half-Heusler ScNiBi in F-43m
functional: DFT (LDA)
volume: 19 Å³/atom

cubic NiIn4 in Pm-3m
functional: DFT-PBEsol
Drude plasma energy (mean over directions): 6.658 eV
resistivity times mean free path, ρλ (mean over directions): 10.13 10⁻¹⁶ Ω m²
Poisson's ratio (Hill average): 0.352
longitudinal speed of sound in a polycrystal: 3.459 km/s
transverse speed of sound in a polycrystal: 1.651 km/s
elastic Debye temperature: 192.1 K

cubic ScGaF6 in Fm-3m
functional: PET-MAD-S 1.6 (machine-learned potential)
shear modulus (Hill average): 49.33 GPa
Young's modulus (Hill average): 128.3 GPa
elastic constant C11: 268.0 GPa
elastic constant C12: 26.45 GPa
elastic constant C44: 24.33 GPa
Poisson's ratio (Hill average): 0.300

tetragonal ordered Fe3Al0.5Ga0.5Si2 in I4/mmm, +3% strain applied along the [001] axis
functional: DFT-PBEsol
volume: 11 Å³/atom

monoclinic In2AlAs2Sb in Cm
functional: DFT-r2SCAN
remark: without LO-TO splitting
top optical phonon: 341 cm-1

rhombohedral ordered Mg0.2Hg0.6Zn0.2Te in R3m, -2.4% strain applied along the [11-20] axis
functional: DFT-HSE06
calculated band gap: 0.5 eV

tetragonal ordered Sc2Hf0.5Ti0.5In3 in I4/mmm
functional: DFT-PBEsol
remark: doubtful: two programs disagree under PBEsol
net moment: 0.1 μB/atom

cubic Ti3Bi in Pm-3n
functional: WC
lowest optical phonon at the zone centre (negative if imaginary): 65.54 cm⁻¹

MgPbSe2 in P-3m1
functional: DFT-HSE06
mean electron mass: 0.26 m_e

cubic MgAuCuGa in F-43m
functional: SG4
energy of formation: -0.3 eV/atom

AgC2N3 in Pnma, -2% uniaxial strain along [001]
functional: DFT-PBEsol
remark: doubtful: the cell isn't fully relaxed
energy relative to the unstrained cell: 0.167 meV/atom
uniaxial stress, positive in tension: -0.142 GPa

orthorhombic Sr2PdPtSn6 in Amm2
functional: DFT-r2SCAN
volume: 26 Å³/atom

alpha-PbO2-type GeO2 in Pbcn, -0.75% biaxial strain in the (001) plane
functional: WC
calculated band gap: 2.1 eV
observed: unstrained GeO2 (rutile, P42/mnm): band gap = 4.68 eV (10 K, optical absorption)

monoclinic YWO4 in C2/c
functional: OFR2
density of states within about 0.4 eV of the Fermi level: 0.458 states/eV per atom

orthorhombic Ti2HfSn in Cmcm, at the lattice parameters of Ti2TaSn
functional: DFT-HSE06
density of states within about 0.2 eV of the Fermi level: 0.349 states/eV per atom

monoclinic ZnNS3 in C2/m
functional: r²SCAN+D3(BJ)
density of states within about 0.2 eV of the Fermi level: 0.159 states/eV per atom